DFT results

Compound, Symmetry, Case, Method, Remark, Result, observed
Hf₅Ti₂N₈, Cmmm, -, r²SCAN, -, volume 11.7 Å³ per atom, -
La₃Sb₂Se₃, P4/nmm, NM calculation, r²SCAN, -, density 6.48 g/cm³; cohesive energy 4.94 eV/atom; states at Fermi level 0.272 per eV per atom, -
BaCa(O₂)₂, P1̄, -, PBE0, -, calculated least direct gap 5.41 eV; density 4.42 g/cm³; energy above competing phases 68 meV/atom, -
α-gallium oxide, -, (0001) slab, r²SCAN+rVV10, -, ionization energy 7.04 eV, -
LiMgOF, P4/nmm, -, HSE06, -, calculated band gap 7.15 eV, -
K₂ReO₃, Immm, -, PBEsol, -, bulk modulus 51 GPa, -
Sr₅Sn₂As₆, Pbam, -, r²SCAN+rVV10, -, volume 28.8 Å³ per atom, "volume = 28.80 Å³/atom (150 K, diffraction)"
Na12CaO7, R-3, -, HSE06, -, calculated band gap 3.06 eV, -
Co₇Ni₂, P3̄1m, -, r²SCAN, -, formation energy 0.01 eV per atom, -
BaAu₂O₄, Cmmm, -, HSE06, -, calculated least direct gap 3.53 eV; calculated band gap with spin-orbit coupling 3.15 eV; density 7.94 g/cm³; energy above competing phases 63 meV/atom, -
NaBiS₂ (sodium bismuth sulfide), C2/c, -, r²SCAN+rVV10, -, calculated least direct gap 1.22 eV, "NaBiS2 (alloy, Fm-3m): band gap = 1.4 eV (nanostructure, optical absorption)"
NaY₁₁Zr₃TcO₂₄, P1, -, r²SCAN, the magnetic order is undecided, magnetic moment 0.03 μB per atom, -
Hf₃ZrSi₂, Fmm2, -, r²SCAN, -, formation energy -0.80 eV per atom, -
calcite-type indium borate, -, -, first-order quasi-harmonic phonons in HSE06 (with r²SCAN's k-mesh correction), -, "volume at 300 K with vibrations by HSE06 10.58 Å³ per atom; share of the positive part of the expansion at 300 K that modes with a negative Grüneisen parameter cancel, by HSE06 1 %; thermal expansion along a at 300 K by HSE06 1.5 10⁻⁶/K; thermal expansion along b at 300 K by HSE06 1.5 10⁻⁶/K; thermal expansion along c at 300 K by HSE06 12.2 10⁻⁶/K; lowest thermal expansion in any direction at 300 K by HSE06 1.5 10⁻⁶/K", "volume = 10.36 Å³/atom (296 K, diffraction)"
NaAlSe₂, I4̄2d, -, r²SCAN, -, formation energy -1.23 eV per atom, -
Zr₂Cu₂As₃, P6₃/mmc, -, r²SCAN, -, density 6.95 g/cm³; energy above competing phases 14 meV/atom; cohesive energy 4.75 eV/atom; states at Fermi level 0.30 per eV per atom, -